Q: What does rev-vdW-DF2 give for HgTe in F-43m (+2% uniaxial strain along [111])?
A: The volume is 37.4 Å³/atom.
In the lab, unstrained HgTe (F-43m) shows a volume of 33.70 Å³/atom (diffraction).

Task: estimate the DFT (PBEsol) result for BGa₃P₃Sb in P3m1, No. 156.
Answer: elastic constant C33 194.2 GPa, elastic constant C44 36.77 GPa, Poisson's ratio (Hill average) 0.305, Vickers hardness (empirical estimate) 5.417 GPa, longitudinal speed of sound in a polycrystal 5.272 km/s and transverse speed of sound in a polycrystal 2.795 km/s

Q: What does SCC-DFTB (tight binding) give for Ag (uniaxially strained by +1.6% along [111])?
A: The calculated band gap is 0.00 eV.
When unstrained Ag (Fm-3m) is measured, the band gap is 0 eV (a metal, no gap).

Task: estimate the HSE12+SOC result for Mo₅Lu in P4/mmm, No. 123.
Answer: calculated band gap 0.00 eV

Q: What does vdW-DF3-opt1 give for Ba2Ag in I4/mcm (on the lattice of Ca2Ag)?
A: The calculated band gap is 0.00 eV.

Q: What does optB88-vdW give for AuPtNb₂ in P4/mmm, No. 123 (using the Nb₂PtNi cell parameters) (remark: doubtful)?
A: The density of states within about 0.2 eV of the Fermi level is 0.622 states/eV per atom and the mean Fermi velocity is 4.992 10⁵ m/s.

Q: What does vdW-DF2 give for Sr2Ru4SiGe3 in Amm2?
A: The formation energy is -0.50 eV/atom.

Task: estimate the r²SCAN+SOC result for MoW₂Ta₃ in P2/m, No. 10.
Answer: density of states within about 0.2 eV of the Fermi level 0.728 states/eV per atom

Task: estimate the vdW-DF result for Ti₂BiLiO₆ in Pmm2, No. 25 (remark: doubtful).
Answer: electron effective mass 1.43 m_e

Q: What does M06-SX give for Ca₂BN₂H in R3̄m, No. 166?
A: The calculated band gap is 4.54 eV.

Q: What does GFN1-xTB (tight binding) give for GeSi7 in P-4m2 (+1.5% biaxial strain in the (001) plane)?
A: The volume is 22.6 Å³/atom.

Task: estimate the DFT (r2SCAN) result for infinite-layer CuCaO₂.
Answer: lowest optical phonon at the zone centre (negative if imaginary) 141.9 cm⁻¹